With GGA-PBEsol, we obtain for orthorhombic PtTi3B4 (Pmmm) an E_form of -1.1 eV atom⁻¹.

With SCAN+rVV10, we obtain for SrGe2Br6 (C2/m) a volume of 32 Å3/atom.

With PET-OMat-S (machine-learned potential), we obtain for orthorhombic ordered Cd0.5Mg0.5S0.75Se0.25 (Pmm2) a bulk modulus of 52 GPa.

With GGA-PBEsol, we obtain for rhombohedral YLaO2 (R-3m) an E_form of -2.9 eV atom⁻¹.

Calculations on rhombohedral ordered In0.25Ga0.75Te0.5Se0.5 (R3m) (+1% biaxial strain parallel to (0001)) with r2SCAN+D3(BJ) (remark: without LO-TO splitting) yield a highest phonon wavenumber at q = 0 (without LO–TO splitting) of 286 1/cm.

With r²SCAN, we obtain for V2CN (Amm2) a λ of 0.557 and an electron MFP at 300 K of 3.423 nm.

Calculations on trigonal ordered CdS0.5Se0.5 (P3m1) with GGA-PBEsol yield a total-energy difference E − E_P-4m2 of 1.44 meV atom⁻¹.

With GGA-PBEsol, we obtain for cubic PbCa3O5 (P-43m) an E_form of -2.1 eV atom⁻¹.

Calculations on tetragonal SnAuNi (I4/mmm) with GGA-PBEsol yield an E_form of -0.2 eV atom⁻¹.

With GGA-PBEsol, we obtain for rhombohedral ZnHf2N (R-3m) (-1.2% biaxial strain parallel to (0001)) a softest optical mode frequency at q = 0 (negative if unstable) of 115.1 1/cm.

With GGA-PBEsol, we obtain for monoclinic Ge3Sn3Se2Te4 (C2/m) a volume of 27 Å3/atom.

With r2SCAN+SOC, we obtain for monoclinic ordered Hf0.5Zr0.5Ta0.5Nb0.5Ge (C2/c) an E_form of -0.7 eV atom⁻¹.

Calculations on orthorhombic PtCuIrNb (Pmmm) with HSE (remark: without LO-TO splitting) yield a highest phonon wavenumber at q = 0 (without LO–TO splitting) of 207 1/cm.

With GGA-PBEsol, we obtain for ferroelectric NbLiO3 (R3c) (+0.5% biaxial strain parallel to (0001)) a softest optical mode frequency at q = 0 (negative if unstable) of 146.1 1/cm, a mean κ_lat (T = 300 K) of 3.780 W/(m·K), a lattice thermal conductivity perpendicular to the c axis at 300 K of 3.400 W/(m·K), a c-axis lattice thermal conductivity at 300 K of 4.540 W/(m·K) and an orientation-averaged phonon thermal conductivity at 300 K for isotopically pure material of 3.784 W/(m·K). Experimentally, unstrained NbLiO3 (R3c) has a thermal conductivity of 0.042 W/(cm K), or 4.2 W/(m K) (300 K), a thermal conductivity of 4.5 W/(m K) (single crystal, in the basal plane, 300 K) and a thermal conductivity of 4.4 W/(m K) (single crystal, along c, 300 K).

Calculations on BaSrAuBi (F-43m) with M06-2X yield a computed energy band gap of 2.5 eV.

With GGA-PBEsol, we obtain for zinc-blende CdO (at 9 GPa) a volume of 15 Å3/atom. When CdO (Fm-3m) at ambient pressure is measured, the volume is 12.95 Å³/atom (diffraction).

Calculations on tetragonal GaMnGe (P4/nmm) (under uniaxial strain of -0.8% in the [100] direction) with HSE yield a magnetic moment of 1.3 μB per atom. When unstrained GaMnGe (Cu2Sb type, P4/nmm) is measured, the saturation moment per atom is 0.553 μB.

Calculations on trigonal SiP (P-3m1) ((0001)-plane biaxial strain: +2%, cell clamped out of plane) with rev-vdW-DF2 yield a strain-induced change in total energy of 9.923 meV atom⁻¹ and an average in-plane normal stress (+ tensile, − compressive) of 3.734 GPa.

Calculations on monoclinic ordered AuAlSe1.5Te0.5 (C2) with SevenNet-0+D3(BJ) (machine-learned potential) (remark: doubtful: it relaxed to a cell whose proportions differ from the given one's by over 8%) yield a bulk modulus of 52 GPa.

With r²SCAN, we obtain for tetragonal Au4V (I4/mmm) (-1.5% biaxial strain parallel to (001)) a softest optical mode frequency at q = 0 (negative if unstable) of 33.72 1/cm.

With r²SCAN, we obtain for monoclinic Bi3ScSe4Te2 (Cm) (remark: doubtful: it includes the strain energy of another functional's geometry) an E_form of -0.7 eV atom⁻¹.

Calculations on CuCoZnGa (F-43m) with PBEsol+DMFT yield a computed energy band gap of 0.0 eV.

Calculations on Al4PAs2Sb (I-42m) (+1% uniaxial strain along [100]) with PET-OMat-S (machine-learned potential) yield a strain-induced change in total energy of 0.544 meV atom⁻¹ and a uniaxial stress (tension positive) of 0.709 GPa.

With MACE-MPA-0 (machine-learned potential), we obtain for orthorhombic Al3CoFe5Si3 (Imm2) an E_form of -0.5 eV atom⁻¹.

Calculations on tetragonal ordered Ga0.2In0.8P0.4As0.6 (I-4m2) with PET-MAD-S 1.6 (machine-learned potential) (remark: without LO-TO splitting) yield a highest phonon wavenumber at q = 0 (without LO–TO splitting) of 329 1/cm.

With GGA-PBEsol, we obtain for SrCa3S4 (P4/mmm) (-1.5% uniaxial strain along [110]) a static ε_r of 12.

With LDA, we obtain for AgAl5 (C2/m) (on the lattice of NiAl5) a density of states N(E) averaged over approximately E_F ± 0.2 eV of 0.365 states/eV per atom.

With GGA-PBEsol, we obtain for monoclinic NiTa5 (C2/m) a Debye temperature Θ_D from the average sound velocity of 260.6 K.

With HSE, we obtain for monoclinic CsI2 (C2/m) (+4.5% shear, axes [010] and [100]) a computed energy band gap of 2.6 eV.

Calculations on Co2Ga2Ge (P-3m1) with PBEsol+DMFT yield a max. long-lived d moment (PM state) of 0.148 μ_B, a highest instantaneous on-site magnetic moment of the d electrons of 1.363 μ_B and a quasiparticle mass enhancement 1/Z of 1.339.

With r²SCAN, we obtain for orthorhombic TiW3C4 (Cmm2) an E_form of -0.2 eV atom⁻¹.

With SCAN+rVV10, we obtain for tetragonal HgTe (P4_2/mnm) a volume of 36 Å3/atom. When HgTe (F-43m) is measured, the volume is 33.50 Å³/atom (diffraction).